First-principles data

compound; symmetry; system; functional; result; experiment
NbVRe2B4; Amm2; -; r²SCAN-L; average DOS within approximately ±0.4 eV of the Fermi level 0.432 states/eV per atom; -
Gd1 Pd2 Ru2 Y1; Pmma; superlattice period 2 + 2; DFT (r2SCAN); "average DOS within approximately ±0.4 eV of the Fermi level 0.652 states/eV per atom; spin polarization near E_F 3.11 %; largest single-site spin moment (m_max) 6.861 μB"; -
CoPdGe2; Pmc21; 1 + 1 superlattice; DFT-PBEsol; "average DOS within approximately ±0.4 eV of the Fermi level 0.384 states/eV per atom; maximum phonon frequency at Γ (simulation cell) 291.3 cm⁻¹"; -
Ni6 Sb1 Sn1; R3̄m; superlattice period 2 + 2; DFT (r2SCAN); average DOS within approximately ±0.4 eV of the Fermi level 0.614 states/eV per atom; -
Mo2 S5 Se3 Ti2; Cm; -; GFN1-xTB (tight binding); average DOS within approximately ±0.4 eV of the Fermi level 0.740 states/eV per atom; -
L12 TiRh₃; -; -; r²SCAN+rVV10; average DOS within approximately ±0.4 eV of the Fermi level 0.846 states/eV per atom; -
Ge3 Si1 W2; Amm2; -; DFT-PBEsol; "average DOS within approximately ±0.4 eV of the Fermi level 0.237 states/eV per atom; Hill-averaged shear modulus G_H 159.8 GPa; E_Hill 379.1 GPa; VRH Poisson's ratio 0.186; longitudinal sound velocity v_l (polycrystalline) 5.952 km s⁻¹; transverse sound velocity v_t of the polycrystalline aggregate 3.696 km s⁻¹"; -
Ca1 H2 Li4 P2 Pb1; Amm2; superlattice period 1 + 1; DFT (r2SCAN); average DOS within approximately ±0.4 eV of the Fermi level 0.066 states/eV per atom; -
titanium monosulfide; P6̄m2; -; DFT (LDA); average DOS within approximately ±0.4 eV of the Fermi level 0.373 states/eV per atom; -
Ba1 Co1 Mg2; Cmcm; -; optB86b-vdW; "average DOS within approximately ±0.4 eV of the Fermi level 0.987 states/eV per atom; spin polarization near E_F -13.36 %; largest single-site spin moment (m_max) 0.237 μB"; -
Re2 S2 Se1 Te1; Imm2; superlattice period 1 + 1; DFT-PBEsol; average DOS within approximately ±0.4 eV of the Fermi level 0.188 states/eV per atom; -
cobalt; Fm3̄m; -; HSEsol; "average DOS within approximately ±0.4 eV of the Fermi level 0.408 states/eV per atom; spin polarization near E_F -53.92 %; largest single-site spin moment (m_max) 1.836 μB"; Co (cubic close-packed (fcc), nanocrystalline, Fm-3m): ordered moment 1.8 μB (film, 21.6 nm, for Co, 300 K, SQUID magnetometry)